Calculated properties

Si2CGe [P3m1, No. 156], uniaxial strain ∥ [0001]: -2.4% by PET-OMat-S (machine-learned potential) (remark: without LO-TO splitting) => maximum zone-center phonon frequency (no LO-TO splitting) 727 1/cm
hcp magnesium [P63/mmc, No. 194] by GGA-PBEsol => near-Fermi-level density of states (DOS, window half-width ≈ 0.2 eV) 0.434 states/eV per atom, unscreened plasma energy averaged over polarisation directions 7.777 eV, in-plane Drude plasma frequency 7.600 eV, Drude ħω_p (c-axis component) 8.118 eV, ρ_0λ averaged over transport directions 9.356 10⁻¹⁶ Ω m², in-plane ρ_0 × λ (⊥ c) 9.639 10⁻¹⁶ Ω m²
V2Ta5C6Si [R3m, No. 160], (0001) plane strained biaxially by +2% by r²SCAN => ε_⊥ (normal to the (0001) plane) -1.513 %
A15 niobium-germanium [Pm-3n, No. 223] by r²SCAN => volume per atom 17 Å³/atom; vs experimental value: volume = 17.25 Å³/atom (diffraction)
AlGaAg2O4 [C2/m, No. 12], at 10 GPa by PBE+D3(BJ) => orientationally averaged effective hole mass (harmonic average) 1.107 m_0
InAgRbCsBr6 [F-43m, No. 216] by r²SCAN (remark: doubtful: it includes the strain energy of another functional's geometry) => enthalpy of formation -1.5 eV/atom
CuCs2AsBr6 [Fm-3m, No. 225] by SevenNet-0 (machine-learned potential) => wavenumber of the lowest-lying optical phonon at the Brillouin zone centre (negative if imaginary) -92.77 1/cm
AuInSSe [R3m] by PET-OMat-S (machine-learned potential) => enthalpy of formation -0.2 eV/atom